Simulation summary

hexagonal boron nitride (-1.6% [11-20] uniaxial strain) was studied in HSE06@PBE (remark: doubtful: the cell may not be fully relaxed), where its calculated smallest direct gap equals 4.881 eV. Measurements on BN (hexagonal (layered), P63/mmc) find a smallest direct gap of 6.42 eV (film, 300 K, photocurrent excitation spectroscopy).
ScAlTe<sub>2</sub>H<sub>2</sub> in Pmm2 (under 8 GPa) was studied in PET-OMat-S (machine-learned potential) (remark: doubtful: it relaxed to a cell whose proportions differ from the given one's by over 8%), where its volume equals 15.2 Å³ per atom.